MoTe2 (molybdenum(IV) telluride) in P-6m2, nanosheet, 2L | OFR2 | electron affinity 3.82 eV; vs experimental value: MoTe2 (P63/mmc): electron affinity = 4.14 eV (film, 5.6 nm, UPS valence edge combined with the Tauc gap)
Cl6 Rb1 V1(0 1 0) surface in C2/m, 10.3 Å thick | GGA-PBEsol | electron affinity 6.30 eV
Hg1 S3 Zn2(1 0 0) surface in Imm2, 3.9 Å thick | N12-SX | electron affinity 3.19 eV
Mg1 O2 Zn1(0 0 1) surface in I41/amd, 8.5 Å thick | HSEsol | electron affinity 2.65 eV
Cs1 Mg1 Na1 O2(0 0 1) surface in C2/c, 9.7 Å thick | SCAN+rVV10 | electron affinity 1.35 eV
CaTi2WO8 in C2/m, (100) surface, 3.5 Å film | HISS | electron affinity 3.84 eV
Ga1 In5 Se5 Te1, neutral Te on the Se site (site 2 of 5) in a sheet, calculated in a cell of 36 atoms | LDA | electron affinity 4.51 eV
tetragonal palladium difluoride(0 0 1) surface, 3.5 Å thick | r²SCAN | electron affinity 5.46 eV
Al1 N4 Sc3(0 0 1) surface in Pmmn, 12.3 Å thick | r²SCAN | electron affinity 2.45 eV
Ge1 Hg1 Te4 Tl2(1 0 0) surface in I-42m, 8.3 Å thick | N12 | electron affinity 3.79 eV
SnN2 in Pa-3, (001) surface, 7.6 Å film | GGA-PBEsol | electron affinity 3.92 eV
I2 La2 Pb1 in R-3m, nanosheet, 2L | r2SCAN+rVV10+SOC | electron affinity 4.04 eV
orthorhombic AISe(1 0 0) surface, 7.3 Å thick | r²SCAN | electron affinity 4.46 eV
In3GaN2As2 in Cm, (010) surface, 9.6 Å film | r²SCAN | electron affinity 4.45 eV
Ba1 O3 Sn2(0 0 1) surface in Imma, 15.4 Å thick | LAK | electron affinity 3.09 eV
As1 S1 Y1(0 1 0) surface in Pnma, 3.8 Å thick | SCAN+rVV10 | electron affinity 4.84 eV
Ge1 Pd1 Y2(0 1 0) surface in Amm2, 3.9 Å thick | GGA-PBEsol | electron affinity 2.17 eV
As2 S6 Sn3(10-11) surface in P-3, 4.4 Å thick | HISS | electron affinity 3.84 eV
Ag2 Sn1 Te3(0 1 0) surface in Fdd2, 13.5 Å thick | PBEsol+D3(BJ) | electron affinity 4.54 eV
Pt3 S2 Se3 Te1, nanosheet | HSE (remark: doubtful) | electron affinity 4.44 eV
F1 I1 Rb1, thin film exposing the (101) face, thickness ≈ 8 Å, indices referred to the ordered cell, Cs substituted for the outermost Rb | GGA-PBEsol | electron affinity 2.37 eV
MgZn2SSe2 in I-4m2, (100) surface, 6.0 Å film | r²SCAN | electron affinity 3.40 eV
Hf1 S4 Ti1, nanosheet | HSE | electron affinity 5.40 eV
Ga4AlSb5 in I-4, (100) surface, 4.8 Å film | WC | electron affinity 4.16 eV